First-principles data

Crystal & Space group & System & experiment & Method & Remark & Result \\
\hline
tetragonal Fr$_2$CuBr$_5$ & #123 & - & - & PBEsol & - & electronic DOS in a window of about ±0.2 eV centered on the Fermi energy 0.549 states/eV per atom \\
V5Co & Cmmm & - & - & r²SCAN & doubtful: it includes the strain energy of another functional's geometry & enthalpy of formation -0.1 eV atom⁻¹ \\
trigonal In$_5$BP$_3$Sb$_3$ & #156 & - & - & MACE-MPA-0 (machine-learned potential) & - & average volume per atom 29 Å3/atom \\
monoclinic aluminum orthoniobate & - & - & - & r²SCAN & doubtful & m$_e$* 1.35 m_e \\
monoclinic NbSnS$_4$ & #12 & - & - & rev-vdW-DF2 & - & average volume per atom 22 Å3/atom \\
TiMoPt4 & Pmmm & - & - & MACE-MPA-0 (machine-learned potential) & - & enthalpy of formation -0.6 eV atom⁻¹ \\
trigonal Ta$_2$Sn$_3$Te$_{10}$ & #164 & +3% biaxial strain in the (0001) plane, other dimensions held & - & r²SCAN+D3(BJ) & - & average nearest-neighbor distance 2.913 Å; d$_{min}$(Te–first shell) 2.868 Å; longest Te bond length in the first coordination shell 2.946 Å \\
orthorhombic Ca$_2$CdO$_3$ & #71 & - & - & MACE-MPA-0 (machine-learned potential) & - & Voigt–Reuss–Hill shear modulus 59.70 GPa; E$_{Hill}$ 150.7 GPa; VRH Poisson's ratio 0.262; polycrystalline longitudinal sound velocity 6.215 km/s; shear sound speed (polycrystalline) 3.528 km/s; Debye temperature from elastic wave velocities 485.9 K \\
hexagonal KCoBr$_3$ & #194 & spins ferromagnetic & - & r²SCAN+rVV10 & - & maximum spin magnetic moment on a single atom 2.578 μB \\
triclinic C$_4$H$_{16}$B$_5$NO$_{11}$ & #1 & -1.5% biaxial strain in the (001) plane & unstrained C4H16B5NO11 (P1): volume 9.50 Å³/atom (120 K, diffraction) & r²SCAN+D3(BJ) & - & average volume per atom 9 Å3/atom \\
Nb5Cu2 & I4/mmm & - & - & PBEsol & - & lowest zone-center optical phonon frequency (negative if imaginary) 67.37 1/cm \\
trigonal CrPtF$_6$ & #163 & - & - & PBEsol & - & enthalpy of formation -1.8 eV atom⁻¹ \\
rhombohedral TiW$_3$S$_6$Se$_2$ & #166 & - & - & PBEsol & - & refractive index at 589 nm 2.162; refractive index at 193 nm 2.136 \\
orthorhombic FeGaZn & #47 & - & - & r²SCAN & - & calculated band gap 0.0 eV \\
orthorhombic HfRhPb & #62 & - & - & PBEsol & - & Debye temperature from elastic wave velocities 211.8 K \\
hexagonal tantalum disulphide & #187 & - & - & r²SCAN+D3(BJ) & - & electronic DOS in a window of about ±0.4 eV centered on the Fermi energy 0.615 states/eV per atom \\